{"compound": "monoclinic Li4CaPbP2H2", "space_group": "C2/m", "system": "2/2 superlattice", "method": "DFT (PBEsol)", "electronic DOS in a window of about ±0.4 eV centered on the Fermi energy [states/eV per atom]": 0.138}
{"compound": "ordered Sn0.5Ge0.5Te", "system": "isolated sheet", "method": "vdW-DF2", "remark": "doubtful: it includes the strain energy of another functional's geometry", "formation energy [eV atom⁻¹]": -0.02}
{"compound": "trigonal Ti6AlSn", "space_group": "P-3m1", "system": "2/2 superlattice", "method": "DFT (PBEsol)", "formation energy [eV atom⁻¹]": -0.32}
{"compound": "rhombohedral zirconium diselenide", "space_group": "R-3m", "method": "r2SCAN+rVV10", "mass per unit volume [g/cc]": 5.295, "avg. NN distance r_NN [Å]": 2.694, "a-axis length [Å]": 3.793, "c lattice constant [Å]": 37.63, "mean interatomic distance between selenium and its 3 nearest neighbouring atoms [Å]": 2.694, "observed": "ZrSe2 (hexagonal, P-3m1): density 5.48 g/cm³"}
{"compound": "tetragonal CaPtSi", "space_group": "P4/nmm", "method": "hybrid DFT (HSE06)", "calculated band gap E_g [eV]": 0.00}
{"compound": "orthorhombic ordered YSn0.5Ge0.5", "space_group": "Amm2", "system": "3/3 superlattice", "method": "DFT (LDA)", "calculated band gap E_g [eV]": 0.00}
{"compound": "CaCo2Ga2", "space_group": "Fddd", "method": "r2SCAN+rVV10", "formation energy [eV atom⁻¹]": -0.16}
{"compound": "tetragonal Zr8FeNiCo2", "space_group": "P422", "system": "1/1 superlattice", "method": "DFT (r2SCAN)", "electronic DOS in a window of about ±0.4 eV centered on the Fermi energy [states/eV per atom]": 1.063}
{"compound": "trigonal ordered Mg0.5Zn0.5O", "space_group": "P3m1", "system": "3/3 superlattice", "method": "PET-OMat-S+D3(BJ) (machine-learned potential)", "atomic volume [A^3/atom]": 12.0}
{"compound": "beta-titanium", "method": "DFT (PBEsol)", "atomic volume [A^3/atom]": 16.5, "observed": "volume 17.68 Å³/atom (298 K, diffraction)"}
{"compound": "rhombohedral Sr2SbBr", "space_group": "R-3m", "method": "PET-OMat-S (machine-learned potential)", "elastic constant C44 [GPa]": 9.80, "ν_H": 0.272, "longitudinal sound velocity v_l (polycrystalline) [km/s]": 2.931, "transverse elastic wave velocity in the polycrystal [km/s]": 1.641, "Debye temperature from elastic constants [K]": 161.9}
{"compound": "tetragonal ordered Ta0.25Nb0.75Ni", "space_group": "I4mm", "method": "DFT (PBEsol)", "atomic volume [A^3/atom]": 14.1}
{"compound": "tetragonal sodium niobate", "space_group": "P4mm", "method": "hybrid DFT (HSE06)", "atomic volume [A^3/atom]": 12.3, "observed": "NaNbO3 (Pbcm): volume 11.88 Å³/atom (diffraction)"}
{"compound": "trigonal ordered Sr0.5Ca0.5AuBi", "space_group": "P3m1", "system": "1/1 superlattice", "method": "optB86b-vdW", "remark": "doubtful: it includes the strain energy of another functional's geometry", "formation energy [eV atom⁻¹]": -0.72}
{"compound": "Ti6TeS", "space_group": "Amm2", "system": "1 + 1 superlattice", "method": "DFT (r2SCAN)", "mean interatomic distance between tellurium and its 9 nearest neighbouring atoms [Å]": 2.728}
{"compound": "orthorhombic magnesium metastannate", "space_group": "Cmcm", "method": "G0W0+BSE", "optical reflectance for 589 nm light [%]": 10.79, "real refractive index (589 nm)": 1.979}
{"compound": "orthorhombic LiPdAu", "space_group": "Imma", "system": "1/1 superlattice", "method": "rSCAN", "electronic DOS in a window of about ±0.4 eV centered on the Fermi energy [states/eV per atom]": 0.341}
{"compound": "Pb3SnS2Te2", "space_group": "Cm", "method": "TM", "calculated band gap E_g [eV]": 0.65}
{"compound": "cubic PbTiS3", "space_group": "Pm-3m", "method": "hybrid DFT (HSE06)", "atomic volume [A^3/atom]": 21.3}
{"compound": "rhombohedral NaSmTe2", "space_group": "R-3m", "method": "hybrid DFT (HSE06)", "net magnetic moment μ [Bohr magnetons per atom]": 1.25}
{"compound": "tetragonal Hg2OTe", "space_group": "I-42d", "method": "hybrid DFT (HSE06)", "calculated band gap E_g [eV]": 0.00}
{"compound": "tetragonal ordered Cd0.5Hg0.5Se", "space_group": "P-4m2", "system": "1/1 superlattice", "method": "DFT (LDA)", "calculated band gap E_g [eV]": 0.00}
{"compound": "orthorhombic Sr4NiCo3", "space_group": "Pmm2", "method": "MACE-MPA-0 (machine-learned potential)", "atomic volume [A^3/atom]": 26.8}
{"compound": "orthorhombic ordered NbSe0.5S0.5", "space_group": "Pmm2", "system": "4/4 superlattice", "method": "DFT (r2SCAN)", "atomic volume [A^3/atom]": 16.7}
{"compound": "La2MgPb", "space_group": "Fm-3m", "method": "DFT (PBEsol)", "atomic volume [A^3/atom]": 30.0}
{"compound": "rhombohedral SmScAs2", "space_group": "R-3m", "method": "TASK", "electronic DOS in a window of about ±0.4 eV centered on the Fermi energy [states/eV per atom]": 1.010, "near-E_F spin polarization [%]": 80.40, "max. atomic spin moment m_s [Bohr magnetons]": 5.210}
{"compound": "Mg4ZnHgAs4", "space_group": "P3m1", "system": "1 + 1 superlattice", "method": "WC", "optical transition energy (median) [eV]": 2.772}
{"compound": "monoclinic K2AlRhSeS3", "space_group": "Cm", "system": "1/1 superlattice", "method": "hybrid DFT (HSE06)", "calculated band gap E_g [eV]": 2.36}
{"compound": "SnAsSe3", "system": "sheet, two layers, parallel, Se over a deeper Se", "method": "r2SCAN+D3(BJ)", "electron work function [eV]": 5.13}
{"compound": "trigonal ordered ZrTaSe0.5S0.5Te3", "space_group": "P3m1", "system": "2/2 superlattice", "method": "r2SCAN+D3(BJ)", "formation energy [eV atom⁻¹]": -0.88}
{"compound": "tetragonal VZnAl2", "space_group": "I-4m2", "method": "PET-OMAD-S (machine-learned potential)", "formation energy [eV atom⁻¹]": -0.17}
{"compound": "orthorhombic NbRuO4", "space_group": "Cmmm", "system": "1/1 superlattice", "method": "DFT (LDA)", "electronic DOS in a window of about ±0.4 eV centered on the Fermi energy [states/eV per atom]": 0.672}